{"formula": "hexagonal La2O3", "sg": "P-3m1, #164", "expt.": "La2O3 (Ia-3): volume 18.62 Å³/atom (diffraction)", "xc": "LDA+U", "atomic volume [Å³/atom]": 16}
{"formula": "rhombohedral Sn2Ge3Se2Te3", "sg": "R-3m, #166", "xc": "DFT-PBEsol", "atomic volume [Å³/atom]": 26}
{"formula": "rhombohedral P", "sg": "R-3m, #166", "case": "P = 6 GPa", "expt.": "P (Cmce) at ambient pressure: volume 19.03 Å³/atom (293 K, diffraction)", "xc": "SCAN+rVV10", "atomic volume [Å³/atom]": 19}
{"formula": "zinc-blende BeS", "case": "-1.5% isotropic strain within the (111) plane", "xc": "WC", "atomic volume [Å³/atom]": 14}
{"formula": "tetragonal WCuNi6", "sg": "P4/mmm, #123", "xc": "PET-OMat-S (machine-learned potential)", "atomic volume [Å³/atom]": 11}
{"formula": "tetragonal Cs2TlCl5", "sg": "I4mm, #107", "expt.": "Cs2TlCl5 (Pnma): volume 32.49 Å³/atom (diffraction)", "xc": "DFT-r2SCAN", "atomic volume [Å³/atom]": 37}
{"formula": "L12 Fe3Ga", "sg": "Pm-3m", "case": "+1.5% uniaxial strain along [111]", "expt.": "unstrained Fe3Ga (Pm-3m): volume 12.67 Å³/atom (diffraction)", "xc": "MACE-MPA-0 (machine-learned potential)", "atomic volume [Å³/atom]": 12}
{"formula": "monoclinic ZnWSe4", "sg": "P2/c, #13", "xc": "DFT-PBEsol", "atomic volume [Å³/atom]": 22}
{"formula": "hexagonal CsGdO2", "sg": "P63/mmc, #194", "xc": "DFT-PBEsol", "atomic volume [Å³/atom]": 19}
{"formula": "tetragonal Zr3Ni4", "sg": "I4/mmm, #139", "xc": "EAM (force field)", "remark": "doubtful: it relaxed to a cell whose proportions differ from the given one's by over 8%", "atomic volume [Å³/atom]": 15}
{"formula": "hexagonal TeS", "sg": "P63mc, #186", "xc": "DFT-PBEsol", "atomic volume [Å³/atom]": 38}
{"formula": "monoclinic C4Cl6", "sg": "C2/m, #12", "xc": "HSE06+D3(BJ)", "atomic volume [Å³/atom]": 25}